Computed values

At the GGA-PBEsol level, SrMgNI [P-6m2, No. 187] shows a formation energy of -0.98 eV atom⁻¹.
According to GGA-PBEsol, Ga<sub>2</sub>AlAs<sub>3</sub> [P3m1, No. 156] (+3.6% biaxial strain in (0001), no Poisson relaxation) has a lowest Γ-point phonon frequency excluding acoustic modes (imaginary reported as negative) of 38.07 1/cm.
According to HSE, ZnPtSb [F-43m, No. 216] has a volume of 19.8 A^3/atom.
At the GGA-PBEsol level, Ge<sub>2</sub>SiC [Pmm2, No. 25] (under biaxial strain of -1.5% in the (001) plane) (remark: doubtful: the k-mesh, or the interpolation on it, may be too coarse) shows a volume of 15.5 A^3/atom.
According to EAM (force field), Pt<sub>3</sub>Cu<sub>5</sub> [R-3m, No. 166] has a lowest Γ-point phonon frequency excluding acoustic modes (imaginary reported as negative) of 69.95 1/cm.
According to GGA-PBEsol, PbMgBiH [P4/nmm] (on the lattice of BaMgBiH) (remark: without LO-TO splitting) has an ω<sub>max</sub>(Γ) of 562 1/cm.
According to HSE, Ba2HfSe4 [I4/mmm] (+1.5% biaxial strain in the (001) plane) has an a-axis length of 5.244 Å, a lattice constant c of 16.23 Å, a mass density of 5.723 g/cm³, an average nearest-neighbor distance of 2.792 Å, a shortest bond length from Se to its first coordination sphere of 2.622 Å and a maximum distance from Se to its first-shell neighbors of 2.663 Å.
At the PET-OMAD-S (machine-learned potential) level, MgCd<sub>5</sub>Zn<sub>4</sub>Sn<sub>2</sub> [I4/mmm, No. 139] shows a formation energy of 0.04 eV atom⁻¹.
At the PET-OMat-S (machine-learned potential) level, Hf<sub>2</sub>Cu<sub>3</sub>Ga [R-3m, No. 166] shows a volume of 15.3 A^3/atom.
At the MACE-MPA-0 (machine-learned potential) level, LaZnSbN [R3m, No. 160] shows a volume of 23.4 A^3/atom.
At the r²SCAN level, Fr2SeS2 [Cmc21] shows a volume of 37.7 A^3/atom.
At the r²SCAN level, KCaScF<sub>6</sub> [P-6, No. 174] shows a calculated direct gap E<sub>g</sub>,dir of 6.812 eV.
At the GGA-PBEsol level, CsInCl<sub>2</sub> [R-3m, No. 166] shows a lowest Γ-point phonon frequency excluding acoustic modes (imaginary reported as negative) of 28.85 1/cm, a mean clamped-ion dielectric constant of 3.483, a long-wavelength refractive index n<sub>∞</sub> averaged over polarisation directions of 1.866 and a birefringence n<sub>∥</sub> − n<sub>⊥</sub> relative to the optic axis of -0.073.
According to r²SCAN, CsMg<sub>4</sub>PAs<sub>2</sub> [P4/mmm, No. 123] (under biaxial strain of -2% in the (100) plane) (remark: without LO-TO splitting) has an ω<sub>max</sub>(Γ) of 332 1/cm.
According to GGA-PBEsol, BiO<sub>2</sub> [C2/c, No. 15] has a calculated direct gap E<sub>g</sub>,dir of 1.308 eV. When it is measured, the band gap is 2.0 eV (powder).
According to HSE, TiTa2Mo [F-43m] has a lowest Γ-point phonon frequency excluding acoustic modes (imaginary reported as negative) of 121.5 1/cm.